Simulation summary

According to r2SCAN+D3(BJ), hafnium zirconium vanadium telluride (HfZrVTe6) [R3, rhombohedral] has a volume of 28.8 Å³ per atom.
At the HSE06+D3 level, Sb2AsS2 [C2/m, monoclinic] ((100)-plane biaxial strain: +4.5%) shows a volume of 25.7 Å³ per atom. In experiments on unstrained Sb2AsS2 (C2/m), the volume is 24.04 Å³/atom (diffraction).